Simulation summary

| formula | symmetry | system | theory | remark | result | observed |
|---|---|---|---|---|---|---|
| Ag6 O6 Se1 | #148 | - | r2SCAN meta-GGA | - | V/N 14 Å3/atom | - |
| Ba2 O10 P2 U1 | #12 | - | HSE06 hybrid DFT | doubtful | direction-averaged hole mass m_h (harmonic mean) 2.813 m_e | - |
| Ge1 O2 | #61 | - | DD-r²SCANH | - | computed electronic band gap 5.1 eV | Ge1 O2 (rutile, P42/mnm): band gap = 4.68 eV (10 K, optical absorption) |
| Rh2 V1 | #139 | - | r2SCAN meta-GGA | - | bulk modulus B 250 GPa | - |
| CCl3F3Pb | C2/m | - | rVV10 | - | V/N 23 Å3/atom | - |
| Bi4 Ge1 Sn1 Te8 | #8 | ε = +3% along [010], all other strain components zero | rev-vdW-DF2 | - | computed direct band gap 0.234 eV | - |
| Co4 Ge3 Hf1 | #139 | - | GGA-PBEsol | - | bulk modulus B 193 GPa | - |
| Co1 Fe1 Ni1 Pt1 | #47 | - | vdW-DF | - | net spin moment 1.4 Bohr magnetons per atom | Fe0.25Co0.25Ni0.25Pt0.25 (alloy, Fm-3m): saturation moment per atom = 1.464 μB (magnetization isotherm at 50 K) |
| Ag1 Br6 Cs2 Cu1 | #139 | biaxially strained by +3% in the (001) plane, cell otherwise fixed | vdW-DF-cx | - | strain energy E_s 11.04 meV/atom; mean in-plane normal stress in the tension-positive convention 1.766 GPa | - |
| chalcopyrite AgAlSe2 | I-42d | -0.5% biaxial strain in the (001) plane | HSE06 hybrid DFT | - | computed electronic band gap 2.3 eV | unstrained AgAlSe2 (chalcopyrite, I-42d): band gap = 2.55 eV |
| YCo2NiGa4 | R-3m | - | PBEsol+DMFT | - | largest local d moment surviving at long times in the paramagnet 0.226 μ_B; largest instantaneous d-shell magnetic moment 1.401 μ_B; quasiparticle mass enhancement 1.358 | - |
| N-Nb2O5 | - | -3.6% (001) biaxial strain | r²SCAN+rVV10 | - | V/N 13 Å3/atom | unstrained Nb2O5 (C2/c): volume = 11.91 Å³/atom (diffraction) |